formula, symmetry, experiment, functional, volume per atom [A^3/atom]
VPt3, "Pm-3m, no. 221", volume 14.49 Å³/atom (diffraction), CHGNet 0.3.0 (machine-learned potential), 15.0
LiCrSSe, "R3m, no. 160", -, PET-OMat-S (machine-learned potential), 17.2
Ca4F6BrCl, Pm, -, DFT-PBE, 18.1
AlIn3Sb3N, "R3m, no. 160", -, DFT-r2SCAN, 27.5